Task: estimate the PBEsol on r2SCAN geometries result for an extra Ca atom in amorphous Si3N4 (Fermi level at mid-gap) (remark: not checked against measurements; a learned potential made the glass; no lower charge was tried; the guest binds to a flaw of the glass in some cells).
Answer: energetically favored charge state 0.00 e

Task: estimate the r2SCAN+rVV10 result for MeCHO adsorbed on W(110), with half a layer of O in threefold hollows (2×1) (non-dissociative adsorption, θ = 0.88 nm⁻²) (remark: not checked against measurements).
Answer: binding energy to the surface (negative if bound) -1.76 eV

Q: What does ωB97M-V//ωB97X-D3(BJ) give for the gas-phase dissociative ionization e⁻ + TaCl4(StBu) → TaCl4⁺ + StBu + 2 e⁻ (remark: not checked against measurements)?
A: The thermochemical threshold E_th(0 K) is 9.84 eV.

Task: estimate the r2SCAN+rVV10 result for the reaction Hf(NMe2)4 → Hf(NMe2)3* + NMe2* (Hf(NMe2)4 = tetrakis(dimethylamido)hafnium) at a full inhibitor layer of bis(dimethylamino)dimethylsilane (bound by SiMe2(NMe2)2 + H* → SiC4H12N* + C2H7N; 1.4 per nm²) on model native oxide of Cu: Cu₂O(100), bridging OH coverage 5.6 per nm² (in-plane cell area 1.43 nm²) (remark: not checked against measurements; in the adsorbed product the ligand only bridges to the surface).
Answer: reaction energy from the separated reactants to the adsorbed products 0.65 eV

Task: estimate the rev-vdW-DF2 result for *CH₃CH → *CH₂CH + *H over Ru(10-15) (remark: this method missed its lab check).
Answer: transition-state energy relative to the adsorbed reactant 0.25 eV

Q: What does RPBE give for face-centered cubic Au?
A: The a-axis length is 4.198 Å.
As measured, it has a = 4.08 Å (fcc).

Task: estimate the r2SCAN+rVV10//rev-vdW-DF2 result for CH₃C(CH₃)CH₃(ads) → CH₃C(CH₂)CH₃(ads) + H(ads) on Al-terminated RuAl(100) (remark: the same calculation in rev-vdW-DF2 missed its lab check).
Answer: transition-state energy relative to the adsorbed reactant 1.53 eV

Q: What does G0W0@r2SCAN + r2SCAN relaxation energies give for a W atom occupying a Zr lattice site in ordered Hf₀.₅Zr₀.₅O₂ (#2) (ordered phase of the alloy) (remark: spin-orbit coupling matters here, and is left out; less sure for a partly filled d or f shell; the host's gap may be too narrow; not converged with the cell's size; not checked against measurements)?
A: The trap level E_t − E_v (+1/+2) is 2.87 eV.

Task: estimate the rev-vdW-DF2 result for AlH2Cl adsorbed on Al-terminated Al3Ti(110).
Answer: shortest adsorbate-surface Al-Al bond length 2.63 Å, shortest interfacial Al–Ti bond, adsorbate Al to surface Ti 2.71 Å, shortest interfacial H–Al bond, adsorbate H to surface Al 1.74 Å, Al–Cl bond distance in the adsorbate 2.15 Å and Al–H bond distance in the adsorbate 1.80 Å

Q: What does PBEsol ΔSCF on r2SCAN+rVV10 geometries give for a surface Ga atom (bonded to 4 O, and to N of the adsorbate; 0.8 Å below the adsorbate-free surface's top heavy atom) beside intact adsorbed Ti(NMe2)4 on amorphous InGaZnO4 with 6.9 OH per nm² (coverage 0.86 per nm²) (remark: its lab check passed, but had no case like this; one small patch, and a learned potential made the glass; the surface is metastable, as it has a lower form)?
A: The Ga 2p3/2 binding energy shift relative to the substrate peak is -0.04 eV.

Q: What does scalar-relativistic r2SCAN give for an isolated pair of neutral Pd and In atoms (lowest electronic state found, classical scattering by the repulsive part of the potential, Pd striking In at rest, by laboratory energy) (remark: not checked against measurements)?
A: The elastic stopping cross section at 193 eV is 509 eV Å², the elastic stopping cross section at 578 eV is 987 eV Å², the elastic stopping cross section at 1927 eV is 1840 eV Å² and the elastic stopping cross section at 5781 eV is 3040 eV Å².

Q: What does harmonic transition-state theory on RPBE//rev-vdW-DF2 give for Ti(NH₃)Cl₃* → Ti(NH₃)Cl₂* + Cl* on N/Ti-terminated TiN(100)?
A: The 200 °C forward rate constant, log10(k/s⁻¹) is 6.0, the 300 °C forward rate constant, log10(k/s⁻¹) is 7.3 and the 400 °C forward rate constant, log10(k/s⁻¹) is 8.3.